Compound & Symmetry & System & Functional & Remark & Mean atomic volume [Å³/atom] & measured \\
\hline
YScZn$_4$ & C2/m & - & DFT-HSE06 & - & 18.6 & - \\
MoPtCu & P$\bar{6}$m2 & - & BLYP & - & 15.0 & - \\
RhPdZnGa & P4mm & - & r2SCAN+D3(BJ)-ATM & - & 13.6 & - \\
Hf2ZnN & P63/mmc & at 3 GPa & SCAN+rVV10 & - & 14.8 & - \\
FeAsTe & P21/c & -1% uniaxial strain along [010] & PET-OMat-S (machine-learned potential) & - & 18.0 & - \\
InAl3PSb3 & R3m & - & DFT-HSE06 & - & 28.2 & - \\
B2 CoGa & Pm-3m & - & r2SCAN+rVV10 & - & 11.4 & volume 11.98 Å³/atom (diffraction) \\
ordered Mg$_{0.5}$Zn$_{0.5}$O & I4$_1$/amd & at 2.5 GPa & DFT (LDA) & - & 9.1 & - \\
SrCu$_2$O$_3$ & Cmmm & - & DFT-HSE06 & - & 13.3 & - \\
LaPd$_4$In$_2$ & I4/mmm & - & PET-MAD-S 1.6 (machine-learned potential) & - & 19.2 & - \\
Rb$_3$K$_3$TeS$_2$Se$_3$ & R3 & -0.75% uniaxial strain along [1-100] & PET-OMat-S (machine-learned potential) & - & 38.3 & - \\
ordered InTe$_{0.5}$Se$_{0.5}$ & Cm & +3% uniaxial strain along [010] & rVV10 & doubtful: it relaxed to a cell whose proportions differ from the given one's by over 8% & 31.2 & - \\
W3In & Pm-3n & - & DFT-HSE06 & - & 16.5 & - \\
SrMgAsBr & P4/nmm & - & DFT-PBEsol & - & 26.2 & - \\
K2SO3 & P-3m1 & - & SevenNet-0 (machine-learned potential) & - & 18.7 & - \\
TaCrIr$_{10}$ & C2/m & - & SevenNet-0 (machine-learned potential) & - & 14.7 & - \\
ordered ZnGaSnSb$_{2.5}$As$_{0.5}$ & C2 & - & DFT-PBEsol & - & 29.3 & - \\